clinopyroxene magnesium metagermanate, at 6 GPa / rev-vdW-DF2 / hole mass (harmonic mean over directions): 1.984 m_e
ScGaAlN3 (space group P3m1), +1.8% shear strain between [1-100] and [11-20] / GLLB-SC / hole mass (harmonic mean over directions): 0.735 m_e
Hf$_4$Se$_3$S$_3$Te$_2$, isolated sheet, on the lattice of Pt4Se3S3Te2 / PBE+D3(BJ) / mean distance to the nearest neighbour: 2.630 Å / height between the outermost atoms: 9.579 Å / mean distance from the Hf site to its 6 nearest neighbours: 2.679 Å
zinc-blende indium nitride / PBE / shear modulus (Hill average): 52.69 GPa / Young's modulus (Hill average): 138.4 GPa / energy relative to the wurtzite structure: 9.64 meV/atom / Poisson's ratio (Hill average): 0.314 / Vickers hardness (empirical estimate): 7.956 GPa / longitudinal speed of sound in a polycrystal: 5.386 km/s; vs measured: InN (P63mc): Vickers hardness 11.2 GPa
Y$_2$MnSe$_4$ (space group Fd$\bar{3}$m) / HSE06 / largest spin moment on one atom: 4.511 μB
Mg$_2$TiGeO$_6$ (space group R3) / PET-OMat-S (machine-learned potential) / volume: 10.3 Å³ per atom
β-quartz silica, +1% biaxial strain in the (0001) plane, other dimensions held / PBEsol (remark: doubtful) / hole mass (harmonic mean over directions): 2.901 m_e / energy relative to the unstrained cell: 2.123 meV/atom
W$_5$Ge$_3$ (space group P6$_3$/mcm), +1% biaxial strain in the (10-10) plane, other dimensions held / PBEsol / mean distance to the nearest neighbour: 2.564 Å / shortest distance from W to its first shell of neighbours: 2.548 Å / longest distance from W to its first shell of neighbours: 3.251 Å
Re$_2$VS$_4$Se$_2$, isolated sheet, +4% biaxial strain in its plane / PBEsol / density of states within about 0.2 eV of the Fermi level: 0.316 states/eV per atom / energy relative to the unstrained cell: 36.01 meV/atom / mean in-plane stress, positive in tension: 4.885 N/m
ordered MgTe$_{0.25}$Se$_{0.75}$ (space group P$\bar{4}$3m) / PBE / volume: 28.7 Å³ per atom
ZrMoS4, sheet, +3.6% biaxial strain in its plane / PBE / mean distance to the nearest neighbour: 2.487 Å / height between the outermost atoms: 3.100 Å / shortest distance from S to its first shell of neighbours: 2.465 Å / longest distance from S to its first shell of neighbours: 2.675 Å
PbSnSSe (space group Amm2), -3% uniaxial strain along [100] / GLLB-SC / hole mass (harmonic mean over directions): 0.177 m_e
CaF$_2$ (calcium fluoride) (space group Fm$\bar{3}$m), +3% uniaxial strain along [001], other dimensions held / PBE+D2 / computed smallest direct gap: 7.397 eV; vs measured: unstrained CaF2 (Fm-3m): smallest direct gap 12.1 eV (far-UV reflectance)
WN (tungsten mononitride) (space group P6$_3$mc) / PBE / volume: 10.1 Å³ per atom; vs measured: WN (P-6m2): volume 10.23 Å³/atom (diffraction)
In2Al3PAs4 (space group Cm) / PBE / formation energy: -0.39 eV per atom
Cs$_4$BiTaCl$_{12}$ (space group R$\bar{3}$m) / PBE / volume: 37.0 Å³ per atom